crystal  space group  system  theory  remark  result  observed
Nd₂O₃  R3̄c, No. 167  -  hybrid DFT (HSE06)  4f levels left out  computed band gap E_g 5.3 eV  Nd2O3 (P-3m1): band gap 4.4 eV (optical measurement)
BeClCsF₄Mg  F4̄3m, No. 216  -  hybrid DFT (HSE06)  -  computed band gap E_g 6.5 eV  -
Na3Mg2NbO6  Fddd  -  DFT (r2SCAN)  -  crystallographic density D_x 3.94 g/cm3; E_hull (compound itself excluded from the hull) 35 meV per atom; energy of cohesion 5.10 eV atom⁻¹  -
Cl₂Hg₃Te₂  I2₁3, No. 199  -  r2SCAN+rVV10  -  crystallographic density D_x 7.63 g/cm3; E_hull (compound itself excluded from the hull) -58 meV per atom; energy of cohesion 1.96 eV atom⁻¹  density 7.12 g/cm³ (powder)
O₄TeZn  P4/m, No. 83  -  DFT (PBEsol)  -  heat of formation -1.1 eV atom⁻¹  -
Fe₂P  R3̄m, No. 166  -  DFT (r2SCAN)  -  rigidity modulus 51 GPa; Young's modulus (Y) 132 GPa  -
CaSb₂Zr  Fd3̄m, No. 227  -  DFT (r2SCAN)  -  net magnetization 0.0 μB per atom  -
La₃SiTe₂  I4/mmm, No. 139  -  r2SCAN+rVV10  -  rigidity modulus 31 GPa; Young's modulus (Y) 78 GPa  -
Mn₃O₁₈Te₃Y₂  P321, No. 150  -  r2SCAN+rVV10  -  B_0 124 GPa  -
Li4MgO3  Pbcn  (100) surface  DFT (r2SCAN)  on (100), nearest to Li and O  activation barrier E_a for dissociative adsorption of H₂(g) calculated with the r2SCAN functional 0.13 eV; r2SCAN transition-state energy for H₂ dissociation 0.13 eV  -
BaO₅PdSm₂  P4/mbm, No. 127  -  DFT (r2SCAN)  -  B_0 140 GPa  -
O₅TeTi(110) surface  P2₁/c, No. 14  -  r2SCAN+rVV10  about 0.7 eV less on a face of like energy  ionization potential (semilocal DFT) 9.20 eV; E_vac − E_CBM (semilocal DFT) 6.70 eV  -
Y6ZnS4  Cmcm  -  DFT (r2SCAN)  -  computed band gap E_g 0.0 eV  -
AsGa₃Ta₂  Amm2, No. 38  -  DFT (r2SCAN)  -  net magnetization 0.0 μB per atom  -
Pd₄Sn₁₂Sr  Im3̄, No. 204  -  r2SCAN+rVV10  -  heat of formation -0.3 eV atom⁻¹  -
MgTe  Fm-3m  -  DFT (r2SCAN)  -  heat of formation -1.0 eV atom⁻¹  MgTe (phase not stated): formation enthalpy -1.08 eV/atom (298 K)
FNSi  P3̄m1, No. 164  -  vdW-DF-cx  -  heat of formation -1.9 eV atom⁻¹  -
AcAsS  Pnma  elements: metals  DFT (r2SCAN)  another defect is cheaper  formation energy E_f of the most favorable swap defect between two different elements 5.04 eV  -
B₂Pd₃(102) surface  Pbcn, No. 60  -  DFT (r2SCAN)  -  surface energy σ 1.4 J/m^2  -
AlO₃Sc perovskite(121) surface  Pnma, No. 62  -  DFT (r2SCAN)  -  ionization energy 6.8 eV  -
BaO₄W-II  -  -  hybrid DFT (HSE06)  -  heat of formation -2.6 eV atom⁻¹  BaO4W (I41/a): formation enthalpy -407 kcal/mol (298 K)
CaInMgSe₈Y₃(010) surface  Pmn2₁, No. 31  -  r2SCAN+rVV10  -  ionization energy 6.0 eV  -
Na₂O₇Si₃  Cmc2₁, No. 36  -  DFT (r2SCAN)  -  B_0 58 GPa  -
Pd4CuAg  P-3m1  (01-13) surface  DFT (r2SCAN)  -  surface energy σ 1.5 J/m^2  -
CuGaNi₂  I4/mmm, No. 139  -  DFT (PBEsol)  -  mean atomic volume 11 A^3/atom  -
Ca3GeSe2S2  R-3m  -  r2SCAN+rVV10  -  heat of formation -1.8 eV atom⁻¹  -
HfMgN₂  I4₁/amd, No. 141  -  DFT (r2SCAN)  -  net magnetization 0.0 μB per atom  -
double perovskite La₂LiO₆Ta  -  -  DFT (r2SCAN)  -  self-trapping energy E_ST for electrons 0.66 eV; depth of the electron polaron state below the conduction band minimum 1.70 eV; E_CBM − E_level for an electron self-trapped on tantalum 1.70 eV  -
CuK₃Te₂  R3̄c, No. 167  -  hybrid DFT (HSE06)  -  computed band gap E_g 2.8 eV  -
Al₁₀Cu₃GaO₁₈  C2/m, No. 12  -  r2SCAN, without spin-orbit coupling, over all directions  -  m_e* 0.60 m₀  -
BaBiF₆Rb  P6̄, No. 174  -  r2SCAN+U  -  heat of formation -3.2 eV atom⁻¹  -
InLaSb  P4/nmm, No. 129  -  r2SCAN+rVV10  -  mean atomic volume 32 A^3/atom  -